| Formula | Space group | Case | Functional | Remark | Result | experiment |
|---|---|---|---|---|---|---|
| SnSr3Se | P3m1 | - | GGA-PBE | - | density 3.756 g/cm³; mean distance to the nearest neighbour 3.222 Å; lattice constant a 5.201 Å; lattice constant c 8.693 Å; mean distance from the Sn site to its 6 nearest neighbours 3.297 Å | - |
| TiCaO3 | R3m | - | GW (G0W0@PBE) | - | calculated smallest direct gap 4.723 eV | TiCaO3 (orthorhombic perovskite, Pnma): smallest direct gap 3.5 eV (Gamma-Gamma, approximate) |
| Sn3Se5S | - | sheet, strained +2% along both in-plane axes | GGA-PBE | doubtful | ionization energy 6.34 eV | - |
| HfTiTa2Si8 | Pm | -3.6% biaxial strain in the (001) plane, other dimensions held | revPBE | - | density of states within about 0.4 eV of the Fermi level 0.376 states/eV per atom | - |
| Zr3N2O3 | Cmc21 | -2.25% biaxial strain in the (001) plane | GGA-PBE | - | mean electron effective mass 1.11 m_e | - |
| Ca2BaF6 | P-3m1 | - | GGA-PBEsol | - | density 4.010 g/cm³; mean distance to the nearest neighbour 2.354 Å; lattice constant a 4.027 Å; lattice constant c 9.771 Å; mean distance from the Ba site to its 8 nearest neighbours 2.589 Å | - |
| GaLiTe2 | R3m | - | PET-OMat-S (machine-learned potential) | - | volume 30.8 Å³/atom | - |
| GeSi2O6 | C2 | under biaxial strain of +0.5% in the (010) plane | GGA-PBE | - | volume 13.8 Å³/atom | - |
| GaIn2N3 | P3m1 | - | LDA | doubtful: it includes the strain energy of another functional's geometry | formation energy -0.29 eV/atom | - |
| CuRuCo6Ta4 | Cm | - | GGA-PBEsol | - | formation energy -0.18 eV/atom | - |
| Nd2Fe15Ga2 | R-3m | - | GGA-PBE | - | formation energy 0.00 eV/atom | - |
| GaB3N2P2 | Imm2 | under biaxial strain of -0.8% in the (010) plane | MACE-MPA-0+D3(BJ) (machine-learned potential) | doubtful: it relaxed to a cell whose proportions differ from the given one's by over 8% | volume 13.4 Å³/atom | - |
| ordered In0.4Ga0.4Al0.2As | Imm2 | - | GGA-PBEsol | - | lattice constant a 4.122 Å; lattice constant b 4.127 Å; lattice constant c 29.21 Å; density 5.150 g/cm³; mean distance to the nearest neighbour 2.500 Å; shortest distance from As to its first shell of neighbours 2.469 Å | - |
| ordered AlTe0.5Se0.5 | - | sheet | LDA | - | ionization energy 5.71 eV | - |
| TiSnTe4 | P2/m | - | rev-vdW-DF2 | - | volume 29.9 Å³/atom | - |
| Ti5C2N3 | C2/m | - | LAK | doubtful: it includes the strain energy of another functional's geometry | formation energy -1.51 eV/atom | - |
| InScZnO4 | R3m | at 12 GPa | LDA | - | hole mass (harmonic mean over directions) 1.815 m_e | - |
| As2Sb2SeTe5 | Pm | -0.5% biaxial strain in the (001) plane | SevenNet-0+D3(BJ) (machine-learned potential) | - | volume 28.4 Å³/atom | - |
| Ruddlesden-Popper Sr2TiO4 | I4/mmm | +0.75% biaxial strain in the (100) plane | B3LYP | - | calculated band gap 3.78 eV | unstrained Sr2TiO4 (Ruddlesden-Popper n=1 layered perovskite, tetragonal, I4/mmm): band gap 3.33 eV (powder, UV-Vis diffuse reflectance) |
| Cd2AsCl | P3m1 | +1% uniaxial strain along [0001] | MACE-MPA-0 (machine-learned potential) | doubtful: it relaxed to a cell whose proportions differ from the given one's by over 8% | energy relative to the unstrained cell 0.180 meV/atom; uniaxial stress, positive in tension 0.187 GPa | - |
| NbZr2Hf2N5 | Cm | - | GGA-PBE | - | density of states within about 0.2 eV of the Fermi level 0.266 states/eV per atom | - |
| GeS2 | I-42d | - | optB88-vdW | doubtful: it relaxed to a cell whose proportions differ from the given one's by over 8%; without LO-TO splitting | highest zone-center phonon frequency 377 cm-1 | - |
| anhydrite (CaSO4) | Cmcm | under biaxial strain of +0.5% in the (100) plane | GGA-PBEsol | - | volume 12.7 Å³/atom | unstrained CaSO4 (Cmcm): volume 12.72 Å³/atom (diffraction) |
| MoGeSi | I4mm | under biaxial strain of +1.6% in the (001) plane | GGA-PBEsol | doubtful: the average over energy may be far from the value at the Fermi level itself, and can even change the other way | density of states within about 0.2 eV of the Fermi level 0.113 states/eV per atom | - |
| La3YAl4O12 | Im-3m | at 12 GPa | HSE06@PBE | - | calculated band gap 5.15 eV | - |
| BGaAl2Sb4 | Cm | - | r²SCAN | doubtful: the gap is so narrow that the bands may be inverted | mean electron effective mass 0.22 m_e | - |
| AsSbSeTe2 | - | sheet | HSE | - | calculated smallest direct gap 0.915 eV | - |
| SnGeSeTe | R3m | - | rVV10 | - | lowest optical phonon at the zone centre (negative if imaginary) 57.80 cm⁻¹ | - |
| GeBi2Sb2Te7 | P3m1 | - | optB88-vdW | - | volume 34.5 Å³/atom | - |
| Cd3Mg3SeTe5 | P3m1 | - | GGA-PBE | - | lattice constant a 4.587 Å; lattice constant c 22.46 Å; density 4.574 g/cm³; mean distance to the nearest neighbour 2.792 Å; shortest distance from Cd to its first shell of neighbours 2.691 Å; longest distance from Cd to its first shell of neighbours 2.868 Å | - |
| Co4FeCrGe2 | R-3m | - | PET-OMat-S (machine-learned potential) | - | shear modulus (Hill average) 77.93 GPa; Young's modulus (Hill average) 204.5 GPa; elastic constant C11 314.4 GPa; elastic constant C12 128.9 GPa; elastic constant C13 100.3 GPa; elastic constant C33 346.4 GPa | - |
| NbVO5 | Cm | -1.2% biaxial strain in the (001) plane | r²SCAN | - | longest distance from O to its first shell of neighbours 2.167 Å; strain normal to the (001) plane 1.481 % | - |